DFT results

- Cs4PtAu3 [C2/m, monoclinic]: r2SCAN+rVV10, for its lowest face E_surf 0.30 J/m^2, work function 1.50 eV
- dysprosium aluminate [P63/mmc, hexagonal]: r²SCAN formation energy from the elements -3.55 eV per atom; vs experimental value: DyAlO3 (perovskite, Pnma): formation enthalpy -1794.6 kJ/mol (298 K)
- SnGeO3 [R-3, rhombohedral]: HSE06 calculated smallest valence-to-conduction band separation at the same k-point 4.14 eV, D_calc 4.92 g/cm^3, E_hull (compound itself excluded from the hull) -27 meV/atom
- BaGa3Sn [I4mm, tetragonal]: r²SCAN formation energy from the elements -0.47 eV per atom
- Ag5Cu3S4 [R-3m, rhombohedral]: r²SCAN D_calc 6.26 g/cm^3, E_hull (compound itself excluded from the hull) 40 meV/atom, cohesive energy 3.29 eV per atom
- Th5SiSb3 [P63/mcm, hexagonal]: r2SCAN+rVV10 formation energy from the elements -0.96 eV per atom
- scheelite SrWO4 [I41/a]: r²SCAN volume 14.7 Å³/atom
- V14OsSb [R-3m, rhombohedral]: r²SCAN D_calc 7.77 g/cm^3, cohesive energy 4.92 eV per atom, DOS(EF) 0.971 per eV per atom
- TaIrGe [F-43m, cubic]: PBE D_calc 13.56 g/cm^3, E_hull (compound itself excluded from the hull) -150 meV/atom, cohesive energy 7.00 eV per atom
- aluminum diboride [I41/amd, tetragonal]: r²SCAN volume 8.3 Å³/atom
- Rb2ZnSiTe4 [C2, monoclinic]: r²SCAN calculated VBM–CBM gap 1.88 eV
- half-Heusler LiCdAs, temperature: 300, grain: 50, mass of: Cd, mass: 65.4: Boltzmann equation in r2SCAN, with Cd's mass set to 65.4 average lattice thermal conductivity at 300 K (BTE, r2SCAN) with the atomic mass of one element changed 7.53 W m-1 K-1, lattice thermal conductivity along the most conductive direction at 300 K (BTE, r2SCAN, atomic mass of one element changed) 7.53 W m-1 K-1, smallest principal component of the lattice thermal conductivity tensor at 300 K from the Boltzmann transport equation with r²SCAN and a modified mass for one element 7.53 W m-1 K-1, κ_lat anisotropy ratio (max/min) at 300 K from the r2SCAN phonon BTE with mass substitution on a single element 1.00, r2SCAN BTE isotope-pure κph at T = 300 K, averaged over directions, with one element assigned a different mass 7.60 W m-1 K-1, mean relative phonon linewidth at 300 K (BTE, r2SCAN, one element's mass changed) 2.7 %
- TlFeO2 [I-42d]: HSE06 calculated smallest valence-to-conduction band separation at the same k-point 3.30 eV
- YRuSbO [P4/nmm, tetragonal]: r²SCAN volume 18.3 Å³/atom
- LuPt2Au [I4/mmm]: r²SCAN net spin moment 0.00 μB/atom
- CaHSeI [P63mc]: HSE06 calculated VBM–CBM gap 4.52 eV
- CaTeBrF [P4/nmm, tetragonal]: r2SCAN+rVV10, for the best-conducting or the mean polarisation (remark: above a zero of ε1 at 1.49 eV that is too damped to count) lowest plasmon energy ħω_p (highest-conductivity or averaged polarization) 4.62 eV
- tantalum monohydride [Cccm, orthorhombic]: r²SCAN formation energy from the elements -0.21 eV per atom
- MgTcB4 [Pbam, orthorhombic]: a learned potential, at 300 K with vibrations, on a structure that the potential relaxed and DFT didn't finite-temperature volume V at 300 K (MLIP, vibrations included) 9.60 Å³/atom
- NaYBr4 [P2/c, monoclinic]: r²SCAN net spin moment 0.00 μB/atom
- delafossite AgTaN2: r2SCAN+rVV10 formation energy from the elements -0.66 eV per atom
- NdTaO4 [P21]: r²SCAN (remark: without LO-TO splitting) highest phonon wavenumber at q = 0 (without LO–TO splitting) 885 cm^-1
- MgF2 [I41/amd]: HSE06 calculated smallest valence-to-conduction band separation at the same k-point 9.78 eV; vs experimental value: MgF2 (P42/mnm): band gap 12.4 eV (reflectance)
- PtGeSe [Pca21], element: Ge: r2SCAN+rVV10, harmonic 1D u_rms(Ge) at 298 K (r2SCAN+rVV10) 0.065 angstrom
- YThSbTe [P4/mmm]: r²SCAN D_calc 7.63 g/cm^3, E_hull (compound itself excluded from the hull) 47 meV/atom, cohesive energy 5.02 eV per atom, DOS(EF) 0.70 per eV per atom
- Li2FeO3 [C2/m, monoclinic]: r²SCAN net spin moment 0.00 μB/atom
- Li2Mg2Te3 [R-3m, rhombohedral]: r2SCAN+rVV10 D_calc 3.70 g/cm^3, E_hull (compound itself excluded from the hull) 60 meV/atom, cohesive energy 3.09 eV per atom
- 2H-lead iodide, carriers: electrons: PBEsol, with HSE06's band energies acoustic-phonon scattering share of the inverse electron mobility 1/μe 0.0 %, electron density-of-states effective mass (HSE06) 0.46 m_0
- BaY2Si3O10 [P4/mmm, tetragonal]: r²SCAN formation energy from the elements -3.19 eV per atom
- NaVMoO6 [P21/m, monoclinic]: r²SCAN net spin moment 0.00 μB/atom
- KBeBO3 [P21, monoclinic]: r2SCAN+rVV10 volume 11.3 Å³/atom
- BaAgGe [P-6m2]: r²SCAN D_calc 6.08 g/cm^3, E_hull (compound itself excluded from the hull) 67 meV/atom, cohesive energy 3.37 eV per atom, DOS(EF) 0.85 per eV per atom